DFT results

1. Ag2Co3 (R-3m): EAM (force field) elastic constant C44 44.36 GPa, ν (Hill average) 0.348, polycrystalline longitudinal sound velocity 4.707 km/s, shear sound speed (polycrystalline) 2.271 km/s, θD^el 317.6 K
2. Y4As2Se3 (P-6m2): PET-MAD-S 1.6+D3(BJ) (machine-learned potential) elastic constant C44 18.94 GPa, ν (Hill average) 0.317, polycrystalline longitudinal sound velocity 4.481 km/s, shear sound speed (polycrystalline) 2.319 km/s, θD^el 255.8 K
3. MoRu (P4/mmm): PET-OMat-S (machine-learned potential) elastic constant C44 136.3 GPa, ν (Hill average) 0.326, polycrystalline longitudinal sound velocity 6.004 km/s, shear sound speed (polycrystalline) 3.054 km/s, θD^el 414.9 K
4. TiAlP2 (P-4m2): SevenNet-l3i5 (machine-learned potential) elastic constant C44 31.91 GPa, ν (Hill average) 0.375, polycrystalline longitudinal sound velocity 6.893 km/s, shear sound speed (polycrystalline) 3.078 km/s, θD^el 371.0 K
5. B2 VRu (Pm-3m): PBEsol elastic constant C44 108.2 GPa, ν (Hill average) 0.360, polycrystalline longitudinal sound velocity 6.371 km/s, shear sound speed (polycrystalline) 2.979 km/s, θD^el 423.5 K
6. Rb2MgF4 (I4/mmm), lattice fixed to that of K2MgF4: PET-MAD-S 1.6 (machine-learned potential) elastic constant C44 11.18 GPa, ν (Hill average) 0.347
7. LaYAl2O6 (P-3m1): MACE-MPA-0 (machine-learned potential) elastic constant C44 114.7 GPa, ν (Hill average) 0.389
8. LiNbO3-type magnesium titanium trioxide: rigid-ion Morse (force field) elastic constant C44 97.92 GPa, ν (Hill average) 0.274, polycrystalline longitudinal sound velocity 9.265 km/s, shear sound speed (polycrystalline) 5.170 km/s, θD^el 788.0 K; vs experiment: MgTiO3 (R-3): Debye temperature 687 K (from elastic constants, from the density and sound velocities measured by Liebermann); MgTiO3 (ilmenite structure, R-3): longitudinal speed of sound 8.38 km/s (polycrystal), transverse speed of sound 4.49 km/s (polycrystal)
9. NaLaTi2O6 (sodium lanthanum titanate) (P4/mmm): SevenNet-l3i5 (machine-learned potential) elastic constant C44 76.68 GPa
10. AgCo2 (P-3m1): PET-OMat-S (machine-learned potential) elastic constant C44 42.43 GPa, ν (Hill average) 0.324, polycrystalline longitudinal sound velocity 4.805 km/s, shear sound speed (polycrystalline) 2.455 km/s, θD^el 345.7 K
11. MgSnN2 (magnesium tin nitride) (P3m1): PBEsol elastic constant C44 48.16 GPa
12. rock-salt columbium carbide (Fm-3m): PBE elastic constant C44 176.7 GPa, ν (Hill average) 0.217, polycrystalline longitudinal sound velocity 8.690 km/s, shear sound speed (polycrystalline) 5.227 km/s, θD^el 768.7 K; vs experiment: C44 150 GPa (rock salt, single crystal), Poisson's ratio 0.21 (fcc), Debye temperature 790 K (calorimetric, T³ term of the low-temperature heat capacity)